Computed values

HSE06 hybrid DFT predicts that silver thioarsenate in I-42m, no. 121 has a computed least direct gap of 1.63 eV, a density of 4.73 g/cm³ and an energy above competing phases of 12 meV/atom. r2SCAN meta-GGA predicts that AuF8Pb in C2/m, no. 12 has a density of 6.34 g/cm³, an energy above competing phases of 58 meV/atom and a cohesive energy of 2.81 eV/atom. rev-vdW-DF2 predicts that BaBi2O6 in P-31m, no. 162 has a density of 6.81 g/cm³ and an energy above competing phases of 10 meV/atom. HSE06 hybrid DFT gives Sb2TeSe2 in R-3m a computed band gap of 0.60 eV. r²SCAN+U predicts that Co2Fe3O8V in C2/m, no. 12 has a volume of 10.6 Å³/atom. r2SCAN meta-GGA predicts that Ag5VS4Br2 in Amm2 has a formation energy of -0.47 eV/atom. r²SCAN+U+rVV10 predicts that ordered W0.6Mo0.4Cl3 in C2/m, no. 12 has a volume of 24.2 Å³/atom. r²SCAN+rVV10 gives Cs2NiTe2 in Immm, no. 71 a formation energy of -0.82 eV/atom. GGA-PBE predicts that EuMg2In5 in P4/mmm has a volume of 25.3 Å³/atom. HSEsol predicts that As2Be2CuNa in P4/nmm, no. 129 has a volume of 15.0 Å³/atom. HSE06 hybrid DFT predicts that MnO4Tb in I41/amd, no. 141 (remark: 4f levels left out) has a narrowing of the HSE06 gap on aligning the spins of 0.66 eV and a HSE06 gap with parallel spins of 2.47 eV. r²SCAN+U predicts that LuFeF6 in Fm-3m has a capacity on filling it with Li of 76 mAh/g and a mean voltage of filling it with Li of 3.14 V. HSE06 hybrid DFT gives BaI5SbSr3 in P2/m, no. 10 a computed band gap of 1.79 eV. In experiments on CrN2 (P63/mmc), the bulk modulus is 286 GPa (in situ high-pressure X-ray diffraction). r2SCAN meta-GGA predicts that chromium dinitride in P63/mmc, no. 194 has a bulk modulus of 345 GPa. GGA-PBE predicts that Cr3LaO6 in R3, no. 146 has a net magnetic moment of 0.00 μB/atom. r²SCAN+rVV10 gives CaH6O6Pt in P-31c, no. 163 a volume of 9.5 Å³/atom. r2SCAN meta-GGA predicts that BeH4Mg in I-4, no. 82 has a density of 0.94 g/cm³ and a cohesive energy of 2.62 eV/atom. r2SCAN meta-GGA predicts that Ba2Li6Mg2Na3 in P6/mmm, no. 191 has a formation energy of 0.09 eV/atom. r2SCAN meta-GGA gives elpasolite Cs2F6LuNa a computed band gap of 7.02 eV. PBEsol+DMFT at 600 K with a fixed double counting, paramagnetic gives MnPSc in P-62m, no. 189 (double counting: fixed, kelvin: 600) a paramagnet's gap by DMFT of 0.0 eV, a paramagnet's largest lasting local moment along one axis by DMFT of 2.2 μB and a largest instantaneous local moment along one axis by DMFT of 2.80 μB. r2SCAN meta-GGA predicts that BiCsIr2Sb in I4mm, no. 107 has a formation energy of -0.25 eV/atom. GGA-PBE gives GdV2B6 in Immm a shear modulus of 177 GPa and a Young's modulus of 418 GPa. r²SCAN+U+rVV10 predicts that AgCl3V in P63/mmc, no. 194 has a largest atomic moment of 2.38 μB, a magnetisation of 0.00 T and a lead of parallel spins over the best other order of -134 meV per magnetic atom. r2SCAN meta-GGA predicts that LaRu2Si2 in I4/mmm has a formation energy of -0.94 eV/atom. r²SCAN+U predicts that AgCoF3 in R-3c, no. 167 has a density of 5.92 g/cm³. r2SCAN meta-GGA gives Mg8Pt3Rh2Sn3 in Pm-3m, no. 221 a net magnetic moment of 0.00 μB/atom. r²SCAN+rVV10 predicts that I6TcV in P42/m, no. 84 has a largest atomic moment of 2.38 μB, a magnetisation of 0.00 T and a lead of parallel spins over the best other order of -162 meV per magnetic atom. GGA-PBE predicts that AlHO4Si in P2/m, no. 10 has a net magnetic moment of 0.00 μB/atom. r²SCAN+U gives F4Fe2MnO2 in Pnnm, no. 58 a formation energy of -2.39 eV/atom. r²SCAN+rVV10 gives LiMnNaS2 in P3m1, no. 156 a largest atomic moment of 4.11 μB, a magnetisation of 0.00 T and a lead of parallel spins over the best other order of -101 meV per magnetic atom. When CuTe (Pmmn) is measured, the volume is 21.37 Å³/atom (diffraction). r²SCAN+rVV10 gives CuTe in P42/mnm a volume of 23.6 Å³/atom. r²SCAN+rVV10 gives Cs2S4Ti in C2221, no. 20 a volume of 28.4 Å³/atom.